compound	space group	case	expt.	theory	remark	bulk modulus [GPa]
rocksalt magnesium monosulfide	Fm-3m, no. 225	-	bulk modulus 78.9 GPa (powder, high-pressure equation of state)	PET-OMAD-S (machine-learned potential)	-	71
Co2NiCu	P-6m2, no. 187	-	-	EAM (force field)	-	158
ThNiSn	F-43m, no. 216	-	-	DFT-PBEsol	-	110
GeSiO4	P-421m, no. 113	-	-	MACE-MPA-0 (machine-learned potential)	-	244
PbSiC2	P-6m2, no. 187	-	-	rev-vdW-DF2	-	65
TaMoN2	P-6m2	-	-	DFT-PBEsol	-	365
TaZrN2	P3m1, no. 156	-	-	MACE-MPA-0 (machine-learned potential)	doubtful: it relaxed to a cell whose proportions differ from the given one's by over 8%	174
Hg2SeTe	P-4m2	-	-	DFT-PBEsol	-	46
PrFeS3	Pm-3m, no. 221	-	-	PET-OMat-S (machine-learned potential)	-	85
SnSiGe2	P-4m2	-	-	MACE-MPA-0 (machine-learned potential)	-	57
ScTaC2	Fd-3m, no. 227	-	-	DFT-PBEsol	-	248
Cu2InAlS4	P-3m1	-	-	SevenNet-l3i5 (machine-learned potential)	-	66
MgCdSn2O6	R3	-	-	PET-MAD-S 1.6 (machine-learned potential)	-	152
CdZnSe2	P3m1, no. 156	-	-	PET-OMat-S (machine-learned potential)	-	48
AlN	F-43m	on the lattice of GaN	unstrained AlN (wurtzite, P63mc): bulk modulus 210 GPa (300 K)	MACE-MPA-0 (machine-learned potential)	-	156
In2Al3PAs4	Cm, no. 8	-	-	MACE-MPA-0 (machine-learned potential)	-	70